When LiInGe (F-43m, cubic) (keeping the LiInSn lattice) is calculated with DFT-r2SCAN, the density of states within about 0.2 eV of the Fermi level is 0.063 states/eV per atom.
We ran vdW-DF-C09 on ScPt2Ga (Fm-3m, cubic) and found that its density of states within about 0.2 eV of the Fermi level is 0.441 states/eV per atom and its mean Fermi velocity is 7.140 10⁵ m/s.
When calcium tungstate (I4_1/a, tetragonal) is calculated with GLLB-SC (remark: doubtful), the hole mass (harmonic mean over directions) is 2.230 m_e.
When ZrVGe2 (P4/mmm, tetragonal) is calculated with DFT-PBEsol, the elastic constant C12 is 156.2 GPa, the elastic constant C13 is 30.53 GPa, the elastic constant C33 is 285.8 GPa, the elastic constant C44 is 16.58 GPa, the largest spin moment on one atom is 0.485 μB and the Drude plasma energy (mean over directions) is 3.128 eV.
When cubic boron arsenide (F-43m, cubic) is calculated with PET-OMAD-S (machine-learned potential) (remark: without LO-TO splitting), the highest zone-center phonon is 688 cm⁻¹. Experimentally, it has a highest zone-centre phonon of 698 cm⁻¹ (zinc blende, single crystal, 294 K, Raman spectroscopy).
When ordered Ba0.25Sr0.75F2 (Pm-3m, cubic) is calculated with DFT-PBEsol, the longitudinal speed of sound in a polycrystal is 4.973 km/s, the transverse speed of sound in a polycrystal is 2.641 km/s and the elastic Debye temperature is 343.2 K.
When TiTa2C3 (P-3m1, trigonal) (keeping the ZrTa2C3 lattice) is calculated with DFT-PBEsol, the mean distance to the nearest neighbour is 2.249 Å and the mean distance from the Ti site to its 6 nearest neighbours is 2.249 Å.
When γ-CuI (F-43m) is calculated with DFT-PBE, the volume is 29 Å³ per atom. Measurements on CuI (F-43m) find a volume of 27.74 Å³/atom (diffraction).
When Ag2AlGaTe4 (I-4, tetragonal) is calculated with PBE+D3, the volume is 31 Å³ per atom.
We ran EAM (force field) on omega-phase zirconium and found that its lowest optical phonon at the zone centre (negative if imaginary) is -63.99 cm⁻¹.
When cuprostibite (dicopper antimonide) is calculated with DFT-PBE, the volume is 17 Å³ per atom. As measured, it has a volume of 16.28 Å³/atom (diffraction).
We ran HSE06@PBE on CaC2-I (I4/mmm) and found that its computed band gap is 2.6 eV.
When antifluorite sodium sulfide is calculated with DFT-PBE, the bulk modulus is 28 GPa. As measured, Na2S (Fm-3m) has a bulk modulus of 49.4 GPa (antifluorite, isothermal, literature value used as model input).
When 3R-silver indium oxide (biaxially strained by +1% in the (0001) plane) is calculated with CHGNet 0.3.0 (machine-learned potential), the volume is 16 Å³ per atom. In the lab, unstrained AgInO2 (R-3m) shows a volume of 14.63 Å³/atom (diffraction).
We ran DFT-PBE on PtCu3 (Pm-3m) (at 6 GPa) and found that its computed band gap is 0.0 eV. Measurements on PtCu3 (ordered L1_2, Pm-3m) at ambient pressure find a band gap of 0 eV (metallic, no gap).
When zinc-blende BeS (F-43m) is calculated with GW (G₀W₀@LDA), the computed band gap is 4.6 eV. Experiment gives BeS (F-43m) a band gap of 5.5 eV.